First-principles data

With r2SCAN+rVV10, we obtain for the (111) surface plane of cubic Fe1 Ga1 Ir1 Ti1 (#216) (remark: may be polar) a surface energy of 2.5 J m-2.

Calculations on the (100) surface plane of orthorhombic Pd2 Ta1 (#63) with r2SCAN meta-GGA yield a surface energy of 2.2 J m-2.

With r2SCAN+U, we obtain for tetragonal Cr2 Ni1 O4 (#96) (remark: the magnetic order is undecided) a maximum local magnetic moment of 2.43 μ_B and a saturation magnetization of 0.16 T. In the lab, Cr2 Ni1 O4 (Fddd) shows an ordered moment of 1.83 μB (for Ni, 2 K, neutron powder diffraction). In the lab, Cr2 Ni1 O4 (spinel, Fd-3m) shows a saturation moment per atom of 0.0471 μB.

Calculations on Sc5Ti4Pt18 (F-43m) with r2SCAN meta-GGA yield a mean atomic volume of 16 A^3/atom.

With r2SCAN meta-GGA, we obtain for orthorhombic Ir2 Os1 (#71) a net spin moment of 0.0 μ_B/atom.

With DD-r2SCANH with spin-orbit coupling, we obtain for tetragonal Al3 Ba1 Li1 N4 (#87) a computed energy gap of 4.0 eV.

With r2SCAN meta-GGA, we obtain for trigonal Pt3 S8 Se6 Ta3 W1 (#147) a ΔH_f of -0.8 eV atom⁻¹.

With r2SCAN meta-GGA, we obtain for tetragonal Cs1 Os12 Sb2 Si10 (#123) a Wulff-averaged surface energy of 0.61 J m-2, an area fraction of the dominant facet family in the Wulff shape of 76 %, a particle flatness (Wulff model) of 6.2, an elongation of the Wulff shape of 1, a sphericity of the Wulff shape of 0.56 and a formation energy at a particle size of 5 nm of -0.153 eV atom⁻¹.

With the study of a defect (r2SCAN, against HSE06's band edges), we obtain for the Hᵢ defect in rhombohedral B1 P1 (#160) a formation energy of the defect with the Fermi level at mid-gap, under growth conditions that favour it of 3.40 eV.

Calculations on monoclinic Mo3 O8 (#11) with r2SCAN+U yield a net spin moment of 0.0 μ_B/atom.

Calculations on FeCo47Si23B (Pm) with r2SCAN meta-GGA yield a bulk modulus K of 231 GPa.

Calculations on hexagonal In2 N6 W3 (#182) with HSE06 hybrid DFT yield a computed energy gap of 0.0 eV.